Calculated properties

Zn incorporated on the B sublattice in monoclinic LiBaBO3 (space group No. 14) (25% Zn) was studied in DD-RSH-CAM (remark: doubtful), where its calculated max. energy gap near EF equals 4.212 eV.

Within HSE, a Br atom occupying a Te lattice site (Br(Te)) in ordered CdS0.75Te0.25 (space group Cm, #8) (1/4 substitution) is found to have a calculated max. energy gap near EF of 0.957 eV and a calculated occupied-unoccupied gap of 0.000 eV.

A neutral Sc vacancy in ScIn2N3 (space group Immm) (30-atom cell) was studied in r²SCAN, where its calculated max. energy gap near EF equals 1.261 eV and its calculated occupied-unoccupied gap equals 0.000 eV.

Neutral antisite Sb on the P sublattice (Sb(P)) in ordered AlP0.2Sb0.8 (space group I-4, #82) (supercell size: 40 atoms) was studied in HSE, where its calculated max. energy gap near EF equals 1.723 eV and its calculated occupied-unoccupied gap equals 1.723 eV.

Within B3LYP, a neutral H-site vacancy (v(H)) in VTe2H (space group R3m, #160) (supercell size: 28 atoms) is found to have a calculated max. energy gap near EF of 1.194 eV, a calculated occupied-unoccupied gap of 1.194 eV, a net spin magnetisation per cell of 1 Bohr magnetons and a maximum local spin moment of 0.513 Bohr magnetons.

Within DD-r2SCANH, neutral antisite Lu on the Y sublattice (Lu(Y)) (site 1 of 2) in LuY2La3O9 (space group P3m1, #156) (supercell size: 30 atoms) is found to have a calculated max. energy gap near EF of 4.492 eV and a calculated occupied-unoccupied gap of 4.492 eV.

Within B3LYP, TaFr2SCl5 (space group I4mm, #107) is found to have a calculated max. energy gap near EF of 3.784 eV and a calculated occupied-unoccupied gap of 3.784 eV.

Within TASK, CsO (space group Cmce, #64) is found to have a calculated max. energy gap near EF of 3.775 eV and a calculated occupied-unoccupied gap of 3.775 eV.

Within LDA, ordered PbSn2Se2.5Te0.5 (space group P3m1, #156) is found to have a calculated max. energy gap near EF of 0.340 eV and a calculated occupied-unoccupied gap of 0.340 eV.

A Br atom occupying a Se lattice site (Br(Se)) (site 4 of 4) in LaKGeSe4 (space group P2_1, #4) (1/16 substitution) was studied in GGA-PBEsol, where its calculated max. energy gap near EF equals 1.197 eV and its calculated occupied-unoccupied gap equals 0.000 eV.

Within r2SCAN+D3(BJ), a Hf atom occupying a La lattice site (Hf(La)) (site 2 of 2) in triclinic W2La2O9 (1/4 substitution) is found to have a calculated max. energy gap near EF of 3.200 eV and a calculated occupied-unoccupied gap of 0.309 eV.

Within PBEsol+D3, Ga substituting for Mg in MgZn4S4Se (space group Imm2) (1 in 5) is found to have a calculated max. energy gap near EF of 1.752 eV and a calculated occupied-unoccupied gap of 0.000 eV.

Within HSE, an Y atom occupying a Sr lattice site (Y(Sr)) in tetragonal TiSrO3 (space group I4/mcm, #140) (1/8 substitution) is found to have a calculated max. energy gap near EF of 3.484 eV and a calculated occupied-unoccupied gap of 0.000 eV. Experiment gives undoped TiSrO3 (perovskite, I4/mcm) a band gap of 3.26 eV (single crystal, 3 K, optical absorption).

Within GGA-PBEsol, a Br atom occupying a N lattice site (Br(N)) (site 1 of 2) in wurtzite-derived ZnSiN2 (with 12.5% bromine) (remark: doubtful: the cells may differ in a second way, such as a distortion that only some of them made, so their differences needn't come from the stated change) is found to have a calculated max. energy gap near EF of 1.481 eV and a calculated occupied-unoccupied gap of 0.945 eV.

A Ti atom occupying an In lattice site (Ti(In)) in InCaO2Cl (space group C2/m, #12) (1/6 substitution) was studied in HSE, where its calculated max. energy gap near EF equals 4.169 eV and its calculated occupied-unoccupied gap equals 0.000 eV.

Within optB88-vdW, ordered CdSe0.375Te0.625 (space group Cm, #8) is found to have a calculated max. energy gap near EF of 0.420 eV and a calculated occupied-unoccupied gap of 0.420 eV.